Simulation summary

r2SCAN predicts that Al2Ir8Ni13B6 in Fm-3m (remark: the magnetic order is undecided) has a highest magnetic moment on any atom of 1.06 Bohr magnetons, a magnetization of 0.00 T, a magnitude of the spin polarization at the Fermi level of 0.00 % and an energy by which FM order is favored over the best competing order of -2 meV per magnetic atom.
r²SCAN+rVV10 predicts that WTiN4H2 in Pm has a modulus of rigidity (G) of 41 GPa and a Young's modulus E of 105 GPa.
r²SCAN+rVV10 predicts that AlLiTe2 in P-4m2 has a bulk modulus B of 34 GPa.
r2SCAN gives Na2CdGeO4 in I-42m a density ρ of 4.27 g/cm³ and a cohesive energy of the solid of 4.05 eV per atom.
r2SCAN gives Ga3Co3Ge in R-3m a density ρ of 8.40 g/cm³, a ΔE vs. competing phases of 73 meV/atom, a cohesive energy of the solid of 3.89 eV per atom and a total density of states (TDOS) at EF of 0.40 per eV per atom.
r²SCAN+rVV10 gives the (210) Be4CdTe5 surface in I-4 a specific surface energy of 0.51 J m-2.
DD-r²SCANH with spin-orbit coupling predicts that chalcopyrite CdSiAs2 in I-42d has a computed bandgap energy of 1.45 eV. As measured, CdSiAs2 (I-42d) has a band gap of 1.55 eV (chalcopyrite, at Γ).
r2SCAN gives the (100) surface of K4Pd2GeSi9S24 in P4/n a specific surface energy of 0.10 J m-2.
r2SCAN gives the (331) Zn2CuNi surface in Fm-3m (nonmagnetic calculation) a specific surface energy of 1.60 J m-2.
HSE06, as a correction to r²SCAN+U+rVV10 gives the (001) surface of NiV2O6 in C2/m a HSE06 ionization potential of 7.73 eV and a HSE06 electron affinity of the most stable surface of 4.19 eV.
r²SCAN+rVV10 predicts that Ag2KSbS4 in I222 has an atomic volume of 24.7 Å³/atom. Experiment gives Ag2KSbS4 (I-42m) a volume of 25.01 Å³/atom (diffraction).
r2SCAN predicts that a neutral oxygen vacancy defect in double perovskite NbCoSr2O6 in Fm-3m (in the oxygen-rich limit) has a formation energy of 4.69 eV.
HSE06 gives perovskite GaYO3 in Pnma a computed Eg (direct) of 5.83 eV, a computed fundamental gap including spin–orbit effects of 5.83 eV, a density ρ of 6.27 g/cm³ and a ΔE vs. competing phases of 45 meV/atom.
r²SCAN+U predicts that W4O21P4 in P1 has an atomic volume of 13.3 Å³/atom.
r2SCAN gives B2 AlNi a bulk modulus B of 178 GPa. In the lab, AlNi (Pm-3m) shows a bulk modulus of 158 GPa.
r2SCAN predicts that BaSi2S5 in R-3c has a modulus of rigidity (G) of 16 GPa and a Young's modulus E of 41 GPa.
HSE06 gives V5MnNa18Cl36 in P-1 a density ρ of 2.39 g/cm³ and a ΔE vs. competing phases of 25 meV/atom.
HSE06 predicts that SnAl2CuSiAs5 in Cm has a computed bandgap energy of 0.00 eV.
r2SCAN predicts that ZnPb2TeF4 in Pmn21 has an atomic volume of 20.4 Å³/atom.
RPBE gives the (001) Pt4Pd5Cr2Mg surface in P4/mmm an energy of oxygen adsorption with the revised Perdew–Burke–Ernzerhof (RPBE) functional of 0.56 eV, an adsorption energy of CO calculated with the RPBE functional of -1.23 eV and a difference in adsorption energy (O minus CO) calculated with the RPBE functional of 1.80 eV.
r²SCAN+U predicts that Al8Co3MgO16 in P-4m2 has a modulus of rigidity (G) of 102 GPa and a Young's modulus E of 263 GPa.
HSE06 predicts that MoTeSe in Pnnm has a computed bandgap energy of 1.23 eV.
r2SCAN gives Rh4CoFe3 in Im-3m a ΔHf of -0.18 eV per atom.
HSE06 predicts that Sc4SeS5 in C2/m has a computed bandgap energy of 0.99 eV.